Simulation summary

Q: What does HSE06+D3(BJ) give for a nanosheet of NbOBr₂ (space group P-1) (2 layers)?
A: The calculated E_gap is 1.8 eV.

Task: estimate the r²SCAN result for Tl₂YRbI₆ (space group R3).
Answer: calculated E_gap 3.4 eV

Task: estimate the MS1 result for Ti₂Nb₃ZrGe₄ (space group Amm2).
Answer: calculated E_gap 0.0 eV

Q: What does HSE give for the (11-20) facet of TaHfSi₂C₄ (space group P3m1) (6.5 Å film)?
A: The calculated E_gap is 1.1 eV.

Q: What does HSE give for SrFe2ZrO6 (space group Pmn21) (remark: not the ground state; doubtful)?
A: The calculated E_gap is 2.1 eV.

Task: estimate the GGA-PBEsol result for the (100) facet of OsCs₂O₂Cl₄ (space group I4/mmm) (10.8 Å film).
Answer: calculated E_gap 1.2 eV

Task: estimate the HSE result for V4AuC2S (space group P-6m2).
Answer: calculated E_gap 0.0 eV

Q: What does HISS give for the (001) surface of Pb2SeTe (space group I41/amd) (9.4 Å film)?
A: The calculated E_gap is 0.9 eV.
In experiments on bulk PbSe0.5Te0.5 (alloy, Fm-3m), the band gap is 0.3 eV (300 K, optical gap).

Task: estimate the HISS result for ZnWO4 (space group P21/c).
Answer: calculated E_gap 2.6 eV

Task: estimate the WC result for the (101) facet of BiLa₂Te (space group I4₁/amd) (11.6 Å film).
Answer: calculated E_gap 0.0 eV

Q: What does HSE06+D3(BJ) give for a nanosheet of GaInS₃ (space group Cmc2₁) (1 layer)?
A: The calculated E_gap is 3.2 eV.
Experimentally, bulk GaInS3 (P61) has a band gap of 2.73 eV (imaging spectroscopic ellipsometry).

Task: estimate the HSE result for the (10-10) surface of Ca4Zn3Sn (space group R-3m) (7.5 Å film).
Answer: calculated E_gap 0.0 eV

Q: What does GGA-PBEsol give for a (010) slab of GaNaO₂ (about 7 Å thick, with K for the outermost Na)?
A: The calculated E_gap is 2.4 eV.

Q: What does HSE give for a (11-20) slab of BiSn₃LiTe₅ (about 9 Å thick (on the ordered crystal's own axes))?
A: The calculated E_gap is 0.9 eV.

Task: estimate the HSE result for the (101) facet of CuTiHf (space group P4/mmm) (11.7 Å film).
Answer: calculated E_gap 0.0 eV

Task: estimate the LDA result for the (100) facet of Ga₂Zn₃Ag₂ (space group C2/m) (13.0 Å film).
Answer: calculated E_gap 0.0 eV